Computed values

hexagonal HfAuAl [P63/mmc] / optPBE-vdW / energy of formation -0.52 eV per atom
V2O5 [Fdd2] / HSE06 / calculated smallest direct gap 4.384 eV [measured: V2O5 (Pmmn): smallest direct gap = 2.3 eV (powder, diffuse reflectance)]
NiFe3 [Pmmm] / r2SCAN / calculated band gap 0.00 eV
BaLa2HfO6 [R3] / PBEsol / mean electron mass 0.55 electron masses
LaFe2C2 [I4/mmm], +4.5% biaxial strain in the (001) plane / MACE-MPA-0 (machine-learned potential) / energy relative to the unstrained cell 34.93 meV/atom / mean in-plane stress, positive in tension 10.11 GPa
W2MoGeC4 [P3m1], +0.5% biaxial strain in the (11-20) plane / PBEsol / lowest optical phonon at the zone centre (negative if imaginary) 46.42 cm⁻¹
Rb2Sn2PSb [P3m1] / PBEsol / mean electron mass 0.61 electron masses
monoclinic Ga2SeTe2 [Cc] / MACE-MPA-0 (machine-learned potential) / lowest optical phonon at the zone centre (negative if imaginary) 34.55 cm⁻¹
hexagonal PdTe / LDA / volume 20.4 Å³ per atom [measured: volume = 21.17 Å³/atom (diffraction)]
beta-MoGe2 [I4/mmm], -1.2% uniaxial deformation along [100] / MS-PBEl / volume 14.9 Å³ per atom [measured: unstrained MoGe2 (Pnma): volume = 15.65 Å³/atom (diffraction)]
monoclinic Ga2Se2S [Cm], under biaxial strain of -4.5% in the (100) plane / PET-OMAD-S+D3(BJ) (machine-learned potential) (remark: without LO-TO splitting) / top optical phonon 365 cm⁻¹
Pd5AgSi [P4/mmm] / MS-PBEl / energy of formation -0.34 eV per atom